Formula & Symmetry & System & Theory & Calculated band gap [eV] & measured \\
\hline
Ba1 N2 & C2/c & - & HSE06 hybrid DFT & 0.00 & - \\
Ca2 Mn1 O3 & Immm & - & PBEsol+SOC & 0.00 & - \\
GaAl2PAs2 & I-4m2 & +1.2% biaxial strain in the (001) plane & PBEsol+SOC & 1.19 & - \\
Al2 Ba1 O9 Sr2 Zr1 & P-3m1 & under biaxial strain of -1% in the (0001) plane & HSE06 hybrid DFT & 0.00 & - \\
Ge9 Pb1 Si2 & P3m1 & - & HSE03 & 0.00 & - \\
Ge1 Pd1 Si1 Zr1 & Pmn2_1 & - & SG4 & 0.00 & - \\
Ag2 Cu1 In1 & Imm2 & - & rSCAN & 0.00 & - \\
As1 B3 P1 Sb1 & P3m1 & pressure: 2 GPa & GW (G0W0@PBEsol) & 1.02 & - \\
ordered Mg2Si0.5Ge0.5 & R-3m & - & HLE17 & 0.80 & - \\
Ca1 Ni2 Pd1 Zn2 & P-3m1 & - & HSE06 hybrid DFT & 0.00 & - \\
Y2BiO2 & I4/mmm & - & r2SCAN meta-GGA & 0.00 & band gap 0 eV (a metal, no gap) \\
N6 Nb3 Ta2 V1 & P-6m2 & - & HSE06 hybrid DFT & 0.00 & - \\
Mg2 O3 S1 Zr1 & Cm & - & HSE06 hybrid DFT & 2.94 & - \\
ordered Mg0.75Cd0.25Te0.25S0.75 & R3m & uniaxially strained by -0.5% along [11-20] & r²SCAN50 & 4.84 & - \\
Mg2HfTiO6 & R3 & -0.75% uniaxial strain along [0001] & GGA-PBEsol & 3.70 & - \\
ordered KGa0.5Al0.5O2 & P2/m & - & r2SCAN meta-GGA & 4.62 & - \\
C1 N3 Nb4 & Fmm2 & - & HSE06 hybrid DFT & 0.00 & - \\
Hf2 S1 Se1 Te4 Zr1 & Cm & - & HSE06+D3(BJ) & 0.00 & - \\
Li2TeI6 & P-31m & - & HSE06+D3 & 2.54 & - \\
rock-salt InN & Fm-3m & - & r2SCAN meta-GGA & 0.42 & InN (wurtzite, P63mc): band gap 0.7 eV (298 K, approximate) \\
Hf3AgAu2Zn6 & Immm & - & GGA-PBEsol & 0.00 & - \\
BN & F-43m & +2.4% uniaxial strain along [001] & v2-sregTM & 4.31 & unstrained BN (cubic, F-43m): band gap 6.1 eV (single crystal, indirect, absorption onset, reflectance and transmittance) \\
CuAu-ordered Ga0.5Al0.5As & - & - & HSE06 hybrid DFT & 1.87 & - \\
3R-LaCuO2 & - & (0001) plane strained biaxially by +2.4%, remaining dimensions unchanged & r²SCAN+D3(BJ)-ATM+SOC & 2.57 & - \\
Al1 In2 N3 & P-3m1 & under biaxial strain of -0.8% in the (0001) plane & DFT-LDA & 1.22 & - \\
AuFe2Zn & P4/mmm & - & MN12-SX & 0.00 & - \\
HfSn2S6 & R-3 & at 2 GPa & DD-r²SCANH & 1.53 & - \\
rock-salt PbTe & Fm-3m & +3.6% uniaxial strain along [111] & DFT-LDA & 0.21 & unstrained PbTe (rock salt, Fm-3m): band gap 0.19 eV (4 K, earlier experiment) \\
MgCdZn3O5 & Imm2 & - & SOGGA & 0.53 & - \\
Ag1 Ge2 La2 Zn1 & P-6m2 & - & HSE06 hybrid DFT & 0.00 & - \\
Ag2 I4 In1 Na1 & P2/m & - & TPSSh & 1.90 & - \\
ordered ZnS0.25Se0.5Te0.25 & Pmm2 & - & HSE06 hybrid DFT & 2.13 & - \\